Q: What does HSE06 hybrid DFT give for TaRuCoZn (space group F-43m)?
A: The incompressibility is 239 GPa.

Q: What does r2SCAN meta-GGA give for SnPbGeSi (space group I212121, orthorhombic)?
A: The electronic density of states near the Fermi level (within about 0.4 eV) is 0.102 states/eV per atom and the mixing energy relative to Sn2GeSi and Pb2GeSi in the I212121 structure is -0.568 meV per atom.

Task: estimate the DFT (PBEsol) result for La2Pd2PBiO2 (space group P4mm, tetragonal).
Answer: lowest zone-center optical phonon frequency (negative if imaginary) 45.67 cm-1

Task: estimate the optPBE-vdW result for Rb2ScInBr6 (space group R-3, rhombohedral).
Answer: lowest zone-center optical phonon frequency (negative if imaginary) 23.49 cm-1

Task: estimate the DFT (PBEsol) result for Co4Ti3Fe (space group Im-3m).
Answer: incompressibility 184 GPa

Q: What does DFT (PBEsol) give for CdCN2 (space group R-3m, rhombohedral) (+1% (0001) biaxial strain)?
A: The static dielectric constant ε0 is 12.5.

Q: What does r2SCAN+SOC give for Pb7Si (space group R3m)?
A: The volume is 39.1 Å³/atom.

Task: estimate the SevenNet-0 (machine-learned potential) result for CuScAl4O8 (space group R3m, rhombohedral).
Answer: volume 10.1 Å³/atom

Q: What does r2SCAN+rVV10+SOC give for PbAs2S4 (space group R-3m, rhombohedral)?
A: The conduction-band effective mass is 0.24 m0.

Q: What does HSE06 hybrid DFT give for YSnN2 (space group R-3m, rhombohedral)?
A: The elastic stiffness c13 is 99.19 GPa, the elastic stiffness c33 is 278.1 GPa, the elastic stiffness c44 is 53.91 GPa, the Voigt-Reuss-Hill Poisson ratio ν_VRH is 0.294, the longitudinal wave velocity of the polycrystalline aggregate is 5.884 km/s and the vt (polycrystal) is 3.178 km/s.

Q: What does r2SCAN meta-GGA give for calcite-type ZnCO3 (-1% (11-20) biaxial strain) (remark: without LO-TO splitting)?
A: The highest Γ-point phonon frequency is 1426 cm-1.
When unstrained ZnCO3 (R-3c) is measured, the highest zone-centre phonon is 1408 cm⁻¹ (powder, Raman).

Q: What does MS-PBEl give for Sr2Ag2NiO2Se2 (space group I4/mmm, tetragonal) (remark: doubtful)?
A: The E_f is -1.28 eV per atom.

Task: estimate the r2SCAN meta-GGA result for Zn2GeSiN4 (space group I-42m) (-1% uniaxial strain along [001]).
Answer: computed energy gap 2.25 eV

Task: estimate the DFT (PBEsol) result for Mg4ZnCdO6 (space group C2/m).
Answer: longitudinal wave velocity of the polycrystalline aggregate 7.262 km/s, vt (polycrystal) 4.063 km/s and Debye temperature from elastic constants 624.0 K

Task: estimate the r2SCAN meta-GGA result for Rh2ZnSi2 (space group P4/mbm, tetragonal).
Answer: electronic density of states near the Fermi level (within about 0.2 eV) 0.386 states/eV per atom

Q: What does HSE06 hybrid DFT give for VAuAl (space group P63/mmc, hexagonal) (remark: not the ground state)?
A: The elastic stiffness c13 is 58.44 GPa, the elastic stiffness c33 is 191.9 GPa, the elastic stiffness c44 is 46.38 GPa, the largest local spin magnetic moment μ_spin is 2.547 Bohr magnetons, the Voigt-Reuss-Hill Poisson ratio ν_VRH is 0.279 and the longitudinal wave velocity of the polycrystalline aggregate is 4.723 km/s.

Task: estimate the HISS result for Mg2ScSn (space group P4/mmm, tetragonal) (under 6 GPa pressure).
Answer: electronic density of states near the Fermi level (within about 0.2 eV) 0.267 states/eV per atom and avg. Fermi velocity vF 8.575 10⁵ m/s

Q: What does r2SCAN meta-GGA give for Al2S3 (space group Pbcn, orthorhombic)?
A: The volume is 16.9 Å³/atom.

Q: What does SevenNet-0 (machine-learned potential) give for InGaZnO4 (space group R3m) (-3% biaxial strain in the (0001) plane)?
A: The strain energy Es is 18.11 meV per atom and the mean biaxial stress (tension positive) is -8.348 GPa.

Q: What does HSE06 hybrid DFT give for Sc4SbS4 (space group I4/m, tetragonal) (at the lattice parameters of Sc4AsS4)?
A: The electronic density of states near the Fermi level (within about 0.2 eV) is 0.216 states/eV per atom.

Q: What does PET-OMat-S (machine-learned potential) give for PbZn3Te2Se2 (space group Cmm2, orthorhombic)?
A: The Debye temperature from elastic constants is 172.3 K.

Q: What does SCAN+rVV10 give for La3GaO (space group P4/mmm, tetragonal)?
A: The computed energy gap is 0.00 eV.

Q: What does HSE06 hybrid DFT give for CoPS (space group Pmn21, orthorhombic)?
A: The incompressibility is 156 GPa.

Task: estimate the HISS+SOC result for LaYC4 (space group Cmmm, orthorhombic).
Answer: electronic density of states near the Fermi level (within about 0.4 eV) 0.249 states/eV per atom and mixing energy relative to YC2 and LaC2 in the I4/mmm structure 51.28 meV per atom

Task: estimate the optPBE-vdW result for MgZnY4O8 (space group F-43m, cubic).
Answer: computed energy gap 3.11 eV

Q: What does DFT-LDA give for GeGa2Te4 (space group R-3m)?
A: The incompressibility is 40 GPa.

Q: What does DFT-LDA give for Ga4SbP3 (space group P-43m, cubic)?
A: The volume is 21.8 Å³/atom.

Q: What does PET-MAD-S 1.6 (machine-learned potential) give for wurtzite ZnTe (space group P63mc) (-1.2% biaxial strain in the (10-10) plane)?
A: The volume is 28.1 Å³/atom.
Experiment gives unstrained ZnTe (P63mc) a volume of 27.59 Å³/atom (diffraction).

Q: What does PET-OMAD-S (machine-learned potential) give for La2Tl2SSe3 (space group P3m1, trigonal)?
A: The GH is 8.66 GPa, the E_Hill is 24.16 GPa, the elastic stiffness c11 is 46.22 GPa, the elastic stiffness c12 is 39.80 GPa, the elastic stiffness c13 is 30.03 GPa and the elastic stiffness c33 is 52.13 GPa.

Q: What does r2SCAN meta-GGA give for Re3Ga (space group Fm-3m, cubic)?
A: The mass per unit volume is 17.95 g/cc, the mean distance to the closest neighbouring atom is 2.663 Å, the unit-cell parameter a is 6.149 Å and the average nearest-neighbor distance at the 8-coordinate Re site is 2.663 Å.

Task: estimate the PET-OMAD-S (machine-learned potential) result for Cd3IrAu2 (space group P4/mmm, tetragonal) (remark: without LO-TO splitting).
Answer: highest Γ-point phonon frequency 179 cm-1

Q: What does DFT (PBEsol) give for Ge2Sn3 (space group R3m, rhombohedral) (under biaxial strain of +4.5% in the (0001) plane, other dimensions fixed)?
A: The lowest zone-center optical phonon frequency (negative if imaginary) is 28.78 cm-1.